## Ga4SnSb2Se [I-42m, #121]
QSGW with the vertex results
vertex-corrected QSGW band gap: 0.73 eV
lowest direct QP bandgap (QSGW incl. vertex correction): 0.73 eV

## Ba3W2O9 [R-3c, #167]
DFT-HSE06 results
volume per atom: 15.0 Å³/atom
experimental value: volume 14.80 Å³/atom (diffraction)

## Mn2Pd3 [I4/mmm, #139]
DFT-r2SCAN results
mass density: 9.65 g/cm3
energy relative to competing phases: 18 meV atom⁻¹
energy of cohesion: 4.23 eV/atom
D(E_F): 0.28 per eV per atom

## pyrite-type RuTe2
DFT-HSE06 results
computed smallest direct gap: 1.02 eV

## MnCo5Ga4 [R-3m, #166], (01-12) surface
DFT-r2SCAN results
electron work function: 4.44 eV

## Ba3Ga3N5 [C2/c, #15]
DFT-r2SCAN results
net magnetic moment μ: 0.00 μ_B/atom

## W3CoB3 [Cmcm, #63]
r2SCAN with the coupling to phonons results
Sommerfeld constant γ from r2SCAN: 8.72 mJ/(mol K²)

## Sb2TeBr [R-3m, #166]
r2SCAN+rVV10 results
G-modulus: 13 GPa
tensile modulus: 32 GPa

## ordered Mg0.75Hg0.25Te [P-43m, #215]
Boltzmann equation in r2SCAN results
ratio of coherence conductivity κ_c to total lattice thermal conductivity κ_L at 300 K (BTE with the r2SCAN functional): 3.33 %
ratio of maximum to minimum directional lattice thermal conductivity at 300 K from the Boltzmann transport equation with the r2SCAN functional: 1.00
lowest principal lattice thermal conductivity at 300 K from the phonon Boltzmann equation with r2SCAN force constants: 2.54 W m-1 K-1
⟨Γ/ω⟩ (phonon BTE, r2SCAN, 300 K): 1.79 %
κ_l,avg at T = 300 K (r²SCAN): 2.5 W m-1 K-1

## Rb2Sn2S3 [P2_1/c, #14], temperature: 600, bands: hse06, carriers: holes, doping: 19
AMSET without the carriers' screening of phonons (r2SCAN's bands fitted to HSE06's, with spin-orbit coupling) results
AMSET thermopower at 600 K for 10¹⁹ cm⁻³ hole doping: 540 μV/K
peak thermoelectric power factor (PF) for holes calculated with AMSET at 600 K: 1.0 μW/(cm K²)
doping-optimised p-type AMSET power factor along the most favourable axis at 600 K: 1.9 μW/(cm K²)
AMSET p-type PF_best/PF_worst at 600 K and the optimal doping for the best axis: 8.2
p-type zT_max at 600 K for an assumed κ_lat: 0.06

## 1T-TaTe2 [P-3m1, #164]
vdW-DF3-opt2 results
volume per atom: 26.6 Å³/atom
experimental value: TaTe2 (C2/m): volume 26.32 Å³/atom (diffraction)

## Zr3GaC2 [P63/mmc]
DFT-r2SCAN results
G-modulus: 113 GPa
tensile modulus: 272 GPa

## ScPt2 [Fd-3m, #227]
DFT-r2SCAN results
volume per atom: 17.4 Å³/atom

## SrCaYRuO6 [Pc, #7]
r2SCAN with the gap of HSE06, with independent particles results
film extinction coefficient at 365 nm: 0.44
optical constant n of the film at a wavelength of 365 nm: 2.38

## NiNb3Se6 [P6322]
DFT-r2SCAN results
volume per atom: 19.9 Å³/atom

## Ni7(PO4)6 [P-1]
r2SCAN+U results
remark: the magnetic order is undecided
maximum local moment m_max: 1.69 μB
volume magnetization μ_0M: 0.30 T
magnitude of the spin polarization at the Fermi level: 100 %
energy of the lowest non-ferromagnetic order relative to the ferromagnetic state: 2 meV per magnetic atom